Calculated properties

MgO (Fm-3m), (001) surface, 10.6 Å film by HSE06 -> calculated smallest direct gap 4.939 eV; vs expt.: bulk MgO (rock salt, Fm-3m): band gap 7.83 eV
InGaSSe (P63mc) by LDA -> calculated smallest direct gap 0.789 eV
ordered GaSe0.25S0.75 (Cm), 2D slab, 2 layers by PBEsol+D3(BJ) -> calculated smallest direct gap 1.976 eV
(001)-oriented orthorhombic NaO4Cl surface, 14.2 Å film by HSE06@PBE -> calculated smallest direct gap 8.001 eV
(0001)-oriented phenacite-type Ge3N4 surface, 7.8 Å film by HSE06@PBE -> calculated smallest direct gap 1.769 eV
(010)-oriented orthorhombic CaF2 surface, 7.1 Å film by HSEsol -> calculated smallest direct gap 8.481 eV; vs expt.: bulk CaF2 (fluorite, Fm-3m): smallest direct gap 11.7 eV (single crystal, Γ15-Γ1 interband transition, above exciton peak, reflection spectra)
(001)-oriented B1 CaTe surface, 9.4 Å film by PW91 -> calculated smallest direct gap 1.735 eV
(11-20)-oriented ordered In0.5Al0.5P0.5Sb0.5 surface (P3m1), 6.4 Å film by PBE+D3 -> calculated smallest direct gap 0.709 eV
(100)-oriented Al2GaAs3 surface (I-4m2), 4.0 Å film by TPSS -> calculated smallest direct gap 1.902 eV
(001)-oriented α-Ge surface, 14.4 Å film, hydrogen-capped by HSE06 -> calculated smallest direct gap 1.271 eV
ordered W0.5Mo0.5S2 (C2/m), 2D slab, 1 layer by HSE06@PBE -> calculated smallest direct gap 2.374 eV; vs expt.: bulk W0.5Mo0.5S2 (alloy, 2H, P63/mmc): smallest direct gap 1.94 eV (80 K, reflectance spectroscopy)
ScVAs2Br2 (Pm), 2D slab, 1 layer by HSE06 -> calculated smallest direct gap 1.450 eV